Computed values

Ti3Ta3Al2C4 [P3m1], Ga substituting for Al (next to 6 Al and 6 Ta), 1 in 8 by PBE -> unit-cell parameter a 3.100 angstrom, unit cell dimension c 18.74 angstrom, average distance from the dopant site to its 12 nearest neighbors 2.979 angstrom, atomic volume change ΔΩ/Ω_0 -0.042 %
ScNbInC [P63mc, No. 186], (10-10) facet, slab thickness = 8.4 Å by PBE -> vacuum work function 3.5 eV
NiFe [R-3m, No. 166], (11-20) facet, slab thickness = 8.7 Å by PBE -> density of electronic states g(E) within roughly 0.2 eV on either side of the Fermi level 0.992 states/eV per atom, electron spin polarization in an energy window around E_F -64.75 %, max. atomic spin moment m_s 3.089 μB
GST-124 [R3m, No. 160], nanosheet, 1-layer-thick film by LDA -> cleavage energy 0.4 J/m^2
AlIn3SbAs3 [R3m, No. 160], neutral Al on the In site, 32-atom cell, chemical potentials of the pure elements by SCAN (remark: doubtful: it includes the strain energy of another functional's geometry) -> E_f -0.4 eV
MnBi2Se2Te2 [R3m, No. 160], nanosheet, 2-layer stack by LDA -> theoretical band gap 0.2 eV
Mg2SnSiN4 [I-4, No. 82] by PBE+D3 -> theoretical band gap 2.1 eV
magnesium monoxide [P42/mnm, No. 136], (100) facet, slab thickness = 11.1 Å by AM05 -> IP 5.2 eV; vs experimental value: MgO (rock-salt, Fm-3m): ionisation energy 6.7 eV ((100) face)
M'-yttrium orthotantalate, (010) facet, slab thickness = 11.1 Å by PBE -> ⟨d_NN⟩ 1.971 angstrom, slab thickness between the outermost nuclei 10.12 angstrom, minimum interatomic distance 1.856 angstrom
NbMoGe4 [Pmc21] by PET-MAD-S 1.6 (machine-learned potential) -> bulk modulus 150 GPa
BiSbSeTe2 [R3m, No. 160], nanosheet, 2-layer stack by revPBE+D3 (remark: doubtful) -> EA 4.7 eV
Ga2AlAs3 [Imm2, No. 44] by PBE0@PBE -> theoretical min. direct gap 2.237 eV
cubic perovskite barium metatitanate by r2SCAN -> cell volume per atom 13 Å³ per atom; vs experimental value: volume 13.61 Å³/atom (diffraction)
BaPd2SbBi [Pmm2, No. 25] by r2SCAN -> theoretical band gap 0.0 eV
PdSeS [P21/c, No. 14], (010) facet, slab thickness = 5.7 Å by PBE -> theoretical band gap 0.5 eV; vs experimental value: bulk PdSeS (alloy, Pbca): band gap 0.65 eV
SrBiSbO6 [P312, No. 149], (11-20) facet, slab thickness = 5.4 Å by HSE06@PBE -> IP 7.9 eV
4H-SnS2 [P63mc] by HSE06 -> theoretical min. direct gap 2.390 eV; vs experimental value: SnS2 (CdI2 type (C6), P-3m1): smallest direct gap 2.88 eV (direct transition, optical absorption)
Al2GaAs3 [Imm2] by PBEsol -> unit-cell parameter a 4.023 angstrom, cell length b 12.06 angstrom, unit cell dimension c 5.684 angstrom, crystal density 4.195 g/cc, ⟨d_NN⟩ 2.461 angstrom, avg. distance from Al to its 4 NNs 2.460 angstrom
Zn2AsBr [R3m, No. 160], (11-20) facet, slab thickness = 8.1 Å by LDA -> EA 4.3 eV
Nb3WTe6S2, nanosheet by r2SCAN+rVV10 (remark: doubtful: it includes the strain energy of another functional's geometry) -> mixing energy relative to isostructural W2Te3S and Nb2Te3S sheets -1.483 meV/atom
rutile iridium(IV) oxide, (001) facet, slab thickness = 8.0 Å by PBE -> vacuum work function 5.0 eV
CdBi2O6 [Pmn21] by MACE-MPA-0 (machine-learned potential) -> G_VRH 45.61 GPa, aggregate Young's modulus Y (VRH) 116.6 GPa, maximum phonon frequency at Γ (simulation cell) 659.6 cm^-1, Voigt-Reuss-Hill Poisson ratio ν_VRH 0.278, isotropic aggregate V_P 4.378 km s⁻¹, transverse wave speed c_T in a polycrystalline solid 2.429 km s⁻¹
cubic rhenium(VI) oxide, Nb at the Re position, 1/8 substitution by vdW-DF-C09 (remark: doubtful) -> density of electronic states g(E) within roughly 0.4 eV on either side of the Fermi level 0.236 states/eV per atom
GaAlP2 [P3m1, No. 156] by r2SCAN -> unit-cell parameter a 3.865 angstrom, unit cell dimension c 18.93 angstrom